First-principles data

HSE06 run on AlBa6SbP [P-6] finished: computed E_gap = 0.00 eV
LDA run on SnHfPb2O6 [Fm-3m] finished: computed E_gap = 2.52 eV
HSE06 run on Mg2SrP2O8 [R-3], at the lattice parameters of SrMg2As2O8 finished: computed E_gap = 6.73 eV
PBEsol run on CuGdOSe [P4/nmm] finished: computed E_gap = 1.07 eV
CAM-B3LYP run on Rb2LiHoF6 [Fm-3m] finished: computed E_gap = 11.25 eV
PBEsol run on YbLiSi [P-6m2] (remark: 4f levels left out) finished: computed E_gap = 0.00 eV
LDA run on InGeTe3 [P-31m], -0.5% (0001) biaxial strain finished: computed E_gap = 0.28 eV
PBEsol+DMFT run on Mo2V2STe7 [P3m1], -0.5% uniaxial strain along [0001] finished: computed E_gap = 0.00 eV
r2SCAN run on Mn2SeTe [P3m1], at the lattice parameters of Cd2SeTe finished: computed E_gap = 0.56 eV; vs measured: Mn2SeTe (alloy, P63mc): band gap 2.7 eV (film, UV-visible optical transmission)
LDA run on C24H16F4I2N2 [P-1], uniaxial strain ∥ [010]: +1.2% finished: computed E_gap = 3.00 eV
PBEsol run on AlBN2 [P3m1], (0001) plane strained biaxially by +1.5%, remaining dimensions unchanged finished: computed E_gap = 4.20 eV
r2SCAN+rVV10 run on Mo5Ta2 [C2/m] finished: computed E_gap = 0.00 eV
HSE06+D3(BJ) run on ZrHfSe2Te2 [P-3m1], +0.5% (0001) biaxial strain finished: computed E_gap = 0.26 eV
WC run on VZr3C3N [R3m] finished: computed E_gap = 0.00 eV
r2SCAN run on Ru2SiGe [P3m1] finished: computed E_gap = 0.00 eV; vs measured: RuSi0.5Ge0.5 (alloy, P213): band gap 0.2 eV (electrical transport)
HISS run on InAlCu4S6 [Cm], uniaxial strain ∥ [001]: +2% finished: computed E_gap = 0.00 eV
HSE06+D3(BJ) run on C4H20B4F2N2O6 [P-1], under 3 GPa finished: computed E_gap = 5.20 eV
PBEsol+SOC run on HgEu [R-3m] finished: computed E_gap = 0.00 eV
HSEsol run on MnCo2Ga3 [P4/mmm] finished: computed E_gap = 0.00 eV
LDA run on SnAgMn2S4 [I-42m] finished: computed E_gap = 0.00 eV
HSE06 run on Zn2PbMg2Te5 [R3m] finished: computed E_gap = 1.57 eV
r2SCAN run on Ga5N2PSb2 [R3m], at 5 GPa finished: computed E_gap = 0.00 eV
LDA run on PbZnTe2 [P3m1], on the lattice of HgZnTe2 finished: computed E_gap = 0.00 eV
r2SCAN+SOC run on Mo5Nb3 [P4/mmm] finished: computed E_gap = 0.00 eV
HSEsol run on Mg2Ge3 [Pnnm] finished: computed E_gap = 0.00 eV
HSE06 run on PbGe3Se6 [Pm] finished: computed E_gap = 0.00 eV
HSE06 run on Y2O [P-3m1], at the lattice parameters of Sc2O finished: computed E_gap = 0.00 eV
LDA run on AgPtF6 [R-3], uniaxial strain ∥ [1-100]: +2% finished: computed E_gap = 0.00 eV
LDA run on Al4CuNiCo2 [Pmm2] finished: computed E_gap = 0.00 eV
r2SCAN run on In3Cs [I-4m2], uniaxial strain ∥ [001]: -1% finished: computed E_gap = 0.15 eV
evGW0@r2SCAN run on CaGe3Te4 [Pm] finished: computed E_gap = 0.73 eV
GW (G₀W₀@r2SCAN) run on C8H9NS [P-1] finished: computed E_gap = 4.49 eV